PBE gives cubic PbHfO3 [Pm-3m] (at 3 GPa) an atomic volume of 14.0 Å3/atom. In experiments on PbHfO3 (Pbam) at ambient pressure, the volume is 14.10 Å³/atom (100 K, diffraction). PBEsol gives NbRu₂Al [#225] (at 4.5 GPa) an atomic volume of 14.1 Å3/atom. Experimentally, NbRu2Al (Fm-3m) at ambient pressure has a volume of 14.43 Å³/atom (diffraction). PBE predicts that RuCoNi₂Si₈ [#99] (+0.5% biaxial strain in the (001) plane) has a density of states within about 0.4 eV of the Fermi energy of 0.302 states/eV per atom, an E(ε) − E(0) of 0.402 meV atom⁻¹ and an average of the two in-plane principal stresses (tension taken as positive) of 0.797 GPa. r2SCAN predicts that ScTiCu2 [P4/mmm] (-3.6% biaxial strain in the (001) plane, other dimensions held) has a density of states within about 0.2 eV of the Fermi energy of 0.773 states/eV per atom, a mean Fermi speed of 3.107 10⁵ m/s, a spin polarisation of the electronic states near the Fermi level of 24.16 % and a max. atomic spin moment m_s of 0.477 μ_B. HSEsol gives cubic antiperovskite Ca₃NBi a theoretical E_g of 1.02 eV. r2SCAN gives Pb₂CuTeO₆ [#87] an atomic volume of 13.0 Å3/atom. PET-OMat-S (machine-learned potential) predicts that Fe₃In₂ [#166] (-0.5% biaxial strain in the (0001) plane) has an atomic volume of 16.0 Å3/atom. PBE+U predicts that V₄O₃F₉ [#5] has an a of 9.444 Å, a lattice parameter b of 5.339 Å, a c-axis lattice parameter of 9.245 Å and a lattice parameter β (conventional cell) of 108.9 deg.